[r2SCAN+U] rhombohedral CrFe3O8Zn2 in R-3m: cell volume per atom = 11 Å^3/atom
[r²SCAN] cubic LaPt3 in Pm-3m: cell volume per atom = 19 Å^3/atom; vs expt.: volume 16.91 Å³/atom (diffraction)
[r²SCAN] inverse spinel magnesium aluminium oxide in P4_122: cell volume per atom = 9 Å^3/atom; vs expt.: MgAl2O4 (Fd-3m): volume 9.87 Å³/atom (diffraction)
[r²SCAN] rhombohedral Ga7Li3 in R-3m: cell volume per atom = 18 Å^3/atom
[r2SCAN+rVV10] monoclinic Hf6Mo11O48Os in Cm: cell volume per atom = 15 Å^3/atom
[r²SCAN] monoclinic As3GeLi5 in C2/m, spin-paired calculation: cell volume per atom = 18 Å^3/atom
[r²SCAN] tetragonal ordered Mg0.5Hg0.25Cd0.25S in I-42m: cell volume per atom = 24 Å^3/atom
[r2SCAN+rVV10] BaPtBi in Pnma: cell volume per atom = 28 Å^3/atom
[r2SCAN+rVV10] cubic elemental thallium in Im-3m, spin-paired calculation: cell volume per atom = 29 Å^3/atom; vs expt.: Tl (Im-3m): volume 29.25 Å³/atom (diffraction)
[r²SCAN] tetragonal AlGa2Sb3 in I-4m2: cell volume per atom = 29 Å^3/atom
[vdW-DF-cx] Nb3Te2 in I4/mmm: cell volume per atom = 22 Å^3/atom
[r²SCAN] rhombohedral AlBiCdTe in R3m: cell volume per atom = 33 Å^3/atom
[r2SCAN+U+rVV10] inverse trirutile Cr2O6Te: cell volume per atom = 10 Å^3/atom; vs expt.: volume 10.35 Å³/atom (diffraction)
[r²SCAN] tetragonal AgAlCd2Te4 in I-42m: cell volume per atom = 33 Å^3/atom
[r²SCAN] α-sodium aluminum dioxide in R-3m: cell volume per atom = 9 Å^3/atom
[r²SCAN] orthorhombic LiRh2Zn3 in Cmmm: cell volume per atom = 13 Å^3/atom